Calculated properties

PBEsol predicts that wurtzite MgTe [P63mc] (at 4 GPa) has a calculated E_gap of 2.80 eV. Experimentally, MgTe (β, wurtzite, P63mc) at ambient pressure has a band gap of 3.49 eV (direct).
SCAN predicts that tetragonal ordered ZnSe₀.₅S₀.₅ [P4̄m2] (+2% biaxial strain in the (001) plane) has a calculated E_gap of 2.03 eV.
B3LYP predicts that alpha-quartz SiO2 [P3221] has a calculated E_gap of 7.78 eV. In experiments on it, the band gap is 9.0 eV (quartz, approximate).
GLLB-SC predicts that orthorhombic ordered Mg₀.₃₇₅Zn₀.₆₂₅O [Imm2] (+1.5% biaxial strain in the (010) plane) has a calculated E_gap of 3.66 eV.
PBEsol+D3(BJ) predicts that tetragonal lithium indate (-3% biaxial strain in the (001) plane) has a calculated E_gap of 1.94 eV. Measurements on LiInO2 (I41/amd) find an optical gap of 4.0 eV (from a Tauc plot, at an unstated temperature, by diffuse reflectance, on a powder).
PBE predicts that hexagonal PbNi₄BaSi₂ [P6̄m2] has a calculated E_gap of 0.00 eV.
PBEsol gives C15b SnCu₄Mg (+1% uniaxial strain along [110]) a calculated E_gap of 0.00 eV.
PBE0 gives trigonal silicon(IV) selenide [P3₁21] (-0.5% biaxial strain in the (0001) plane) a calculated E_gap of 3.01 eV. In experiments on unstrained SiSe2 (phase not stated), the band gap is 2.4 eV.
PBE0 predicts that orthorhombic perovskite barium titanium oxide (+2% biaxial strain in the (001) plane) has a calculated E_gap of 4.27 eV. Measurements on BaTiO3 (P4mm) find a band gap of 3.3 eV (n-type).
LDA gives orthorhombic carbon [Cmcm] a calculated E_gap of 2.91 eV. Experiment gives C (diamond, Fd-3m) a band gap of 5.45 eV (298 K).
PBE predicts that monoclinic ZnCd₄MgTe₆ [Cm] (+1% biaxial strain in the (001) plane) has a calculated E_gap of 0.81 eV.
SCAN predicts that Li3Al2 [R-3m] (+3% biaxial strain in the (0001) plane, other dimensions held) has a calculated E_gap of 0.00 eV.